{"formula": "gamma-In2Se3", "measured": "volume 28.22 Å³/atom (diffraction)", "xc": "HSE06+D3", "V/N [Å³/atom]": 28}
{"formula": "TiMoPt2", "sg": "Pmmm", "xc": "r2SCAN", "V/N [Å³/atom]": 15}
{"formula": "Sn2NI", "sg": "C2/c", "xc": "r²SCAN+rVV10", "V/N [Å³/atom]": 27}
{"formula": "Cu4Hf3O8", "sg": "R-3m", "case": "no spin", "xc": "r2SCAN", "V/N [Å³/atom]": 14}
{"formula": "InZr2TiN5", "sg": "Cm", "xc": "r2SCAN", "V/N [Å³/atom]": 14}
{"formula": "YGaO2", "sg": "P3m1", "xc": "r2SCAN", "V/N [Å³/atom]": 14}
{"formula": "K7BaFe8Se8S8", "sg": "P-4m2", "xc": "r²SCAN+rVV10", "V/N [Å³/atom]": 24}
{"formula": "CuCoO2", "sg": "R-3m", "xc": "r²SCAN+U", "V/N [Å³/atom]": 10}
{"formula": "Ta2Ni3CuGa2", "sg": "Pn-3m", "xc": "r2SCAN", "V/N [Å³/atom]": 13}
{"formula": "Os6PtB7", "sg": "P-6m2", "xc": "r2SCAN", "V/N [Å³/atom]": 10}
{"formula": "Cs2BiCu3S4", "sg": "P2_13", "xc": "r²SCANh", "V/N [Å³/atom]": 31}
{"formula": "Mo9Si", "sg": "P4/m", "case": "no spin", "xc": "r2SCAN", "V/N [Å³/atom]": 15}